Simulation summary

As measured, Li3BN2 (P42/mnm) has a volume of 9.45 Å³/atom (diffraction). With LDA, we obtain for Li3BN2 (lithium boron nitride) (space group C2/m, no. 12) a volume of 8.7 Å³/atom.

With HSE06+D3, we obtain for ClCs2NO2 (space group Pmc2_1, no. 26) a calculated energy band gap of 4.29 eV.

Calculations on Ca(N3)2 (calcium azide) (space group C2/c, no. 15) with HSE06 yield a calculated energy band gap of 4.98 eV.

In the lab, CrSBr (Pmmn) shows a density of 4.148 g/cm³ (single crystal, 100 K, single-crystal XRD). With r2SCAN+rVV10, we obtain for CrSBr (space group Pmmn) a ρ_calc of 4.09 g cm⁻³, a decomposition energy ΔE_d (compound minus competing phases) of -3 meV atom⁻¹ and an atomisation energy per atom of 3.84 eV/atom.

With r²SCAN, we obtain for MoNiZn (space group F-43m) a magnetic moment of 0.00 μB per atom.

Calculations on NaPO3NH3 (space group P63) with r²SCAN yield a magnetic moment of 0.00 μB per atom.

With PBE, we obtain for Ga2PaRh (space group Cmcm, no. 63) an E_f of -0.65 eV/atom.

With r2SCAN+rVV10, we obtain for AsAuSr2 (space group Fm-3m, no. 225) a volume of 27.0 Å³/atom.

With r²SCAN, we obtain for B4CrHf (space group Cmmm, no. 65) a highest magnetic moment on any atom of 1.20 Bohr magnetons, a magnetization of 0.00 T, a modulus of the electron spin polarization P(E_F) of 0.0 % and an energy advantage of parallel spin alignment over the best alternative arrangement of -15 meV per magnetic atom.

Calculations on F6Mg2NaRb (space group P4mm, no. 99) with PBE0 yield a calculated energy band gap of 9.57 eV.

Calculations on NbBe2B2 (space group I4/mmm) (compare: mixture) with PBE against the same mixture yield a ΔE_PBE vs. competing-phase mixture of 14 meV atom⁻¹.

Calculations on HfNZnZr (space group Cmcm, no. 63) with r²SCAN yield a volume of 15.3 Å³/atom.